Computed values

When alpha-ThSi2-type LaSi2 is calculated with r2SCAN+D4, the average volume per atom is 22 Å3/atom.
We ran SCAN on LaOBr [P4/nmm] and found that its average volume per atom is 22 Å3/atom. As measured, LaOBr (P4/nmm) has a volume of 21.31 Å³/atom (diffraction).
When orthorhombic ZnGeN2 is calculated with PBE+D3, the average volume per atom is 11 Å3/atom. In experiments on ZnGeN2 (Pna21), the volume is 11.40 Å³/atom (diffraction).
We ran rVV10 on hexagonal La2O3 and found that its average volume per atom is 17 Å3/atom. Experiment gives La2O3 (Ia-3) a volume of 18.62 Å³/atom (diffraction).
When B2 HfCo [Pm-3m] is calculated with LAK, the average volume per atom is 17 Å3/atom. In the lab, it shows a volume of 15.84 Å³/atom (diffraction).
We ran revPBE+D3 on C15 GdPt2 and found that its average volume per atom is 18 Å3/atom. In the lab, it shows a volume of 18.54 Å³/atom (diffraction).
We ran MACE-MPA-0 (a learned potential that was trained on PBE), at its own relaxed structure and not DFT's on C15 TmPt2 and found that its average volume per atom is 19 Å3/atom. Experimentally, TmPt2 (Fd-3m) has a volume of 17.97 Å³/atom (diffraction).
When K2Mg(CO3)2 [R-3m] is calculated with r2SCAN+rVV10, the average volume per atom is 12 Å3/atom.
We ran vdW-DF3-opt2 on Tl2Te3 [#9] and found that its average volume per atom is 35 Å3/atom. When it is measured, the volume is 32.91 Å³/atom (diffraction).
When CsCl-type TmAu [#221] is calculated with MACE-MPA-0 (a learned potential that was trained on PBE), at its own relaxed structure and not DFT's, the average volume per atom is 22 Å3/atom. In experiments on TmAu (Pm-3m), the volume is 21.73 Å³/atom (diffraction).
We ran HSE06 on PbFe12O19 [P63/mmc] and found that its average volume per atom is 11 Å3/atom. Measurements on it find a volume of 10.44 Å³/atom (diffraction).
When K3Nb2AsSe11 [#9] is calculated with r²SCAN, the average volume per atom is 29 Å3/atom. In experiments on it, the volume is 27.76 Å³/atom (diffraction).
We ran PBE on BaLa2In2S7 [#55] and found that its average volume per atom is 25 Å3/atom.
We ran HSE06 on half-Heusler TiPtSn and found that its average volume per atom is 20 Å3/atom. As measured, it has a volume of 19.48 Å³/atom (diffraction).
We ran PBE0 on Re2P [#62] and found that its average volume per atom is 13 Å3/atom. Experiment gives Re2P (Pnma) a volume of 13.62 Å³/atom (diffraction).
When FeSi-type CoSi is calculated with MS2, the average volume per atom is 11 Å3/atom.